- FePdP (P4/nmm), (100) surface, 9.0 Å film: r²SCAN calculated band gap 0.0 eV
- Zr2Sn3S7Se3 (Cm), sheet, 2-layer slab: r2SCAN+D3(BJ) calculated band gap 1.1 eV
- Nb2Te3 (C2/m): HSE12 calculated band gap 0.0 eV
- LaAuIn, (001) film, about 12 Å thick (on the ordered crystal's own axes): GGA-PBEsol calculated band gap 0.0 eV
- Y3Pt2AuZn3 (P-62m), (10-10) surface, 12.6 Å film: HSE06 calculated band gap 0.0 eV
- CCOC (Ca2CuO2Cl2) (I4/mmm), (100) face, 3.8 Å slab: HSE06 calculated band gap 0.0 eV [measured: bulk Ca2CuO2Cl2 (I4/mmm): optical gap 2.04 eV (charge-transfer peak in steady-state reflectivity at room temperature)]
- LaScC (Pmmn), (010) surface, 18.3 Å film: r²SCAN calculated band gap 0.0 eV
- ScAuZnAl (F-43m), (110) face, 6.8 Å slab: GGA-PBEsol calculated band gap 0.0 eV
- Pb3SnS3Se (R3m), (11-20) surface, 4.2 Å film: HSE06 calculated band gap 2.1 eV
- VInF3 (C2/m): HSEsol calculated band gap 0.0 eV
- Fe8Pt (I4/mmm), (100) face, 17.1 Å slab: r²SCAN calculated band gap 0.0 eV
- KBaSb (P63/mmc), (11-20) face, 8.9 Å slab: GGA-PBEsol calculated band gap 0.2 eV
- HPN2 (P212121): HSE06 calculated band gap 6.3 eV
- IrRhNi2Al4 (R-3m), (11-20) face, 4.2 Å slab: HSE06 calculated band gap 0.0 eV
- Na3LaCl6 (R-3), (11-20) face, 3.5 Å slab: r²SCAN calculated band gap 4.9 eV
- CsRb2ScF6 (Fm-3m): HSE06 calculated band gap 7.7 eV
- HfNbN2 (Pbcm), (010) face, 10.5 Å slab: GGA-PBEsol calculated band gap 0.0 eV
- IrCo4Al5 (P4/mmm): HSE06 calculated band gap 0.0 eV
- ordered PbS0.25Te0.75 (P4/mmm): r²SCAN calculated band gap 0.5 eV
- CoPt2Pd2 (I4/mmm), (110) face, 5.7 Å slab: HSE06 calculated band gap 0.0 eV
- TaNbW2 (Fm-3m), (110) surface, 11.3 Å film: r2SCAN+SOC calculated band gap 0.0 eV
- Zr3Sc5Pb8 (Cm): optB86b-vdW calculated band gap 0.0 eV
- PuIn (P4/mmm), (110) surface, 6.6 Å film: r²SCAN calculated band gap 0.0 eV
- MgTiIrAl (F-43m), (110) face, 17.5 Å slab: r2SCAN+SOC calculated band gap 0.0 eV